Simulation summary

Mn3Co2NiSi6 (#65); r2SCAN meta-GGA (remark: doubtful); average volume per atom: 13.1 Å3/atom
CrMn2Ni3P3 (Amm2), -2% biaxial strain in the (010) plane; GGA-PBEsol; theoretical VBM–CBM gap: 0.00 eV
Ir2Al9 (#14), -1.2% uniaxial strain parallel to [001]; GGA-PBE; average volume per atom: 16.3 Å3/atom; vs experimental value: unstrained Ir2Al9 (P21/c): volume 16.23 Å³/atom (diffraction)
SnSi3Ge4 (#8); r2SCAN meta-GGA; average volume per atom: 23.0 Å3/atom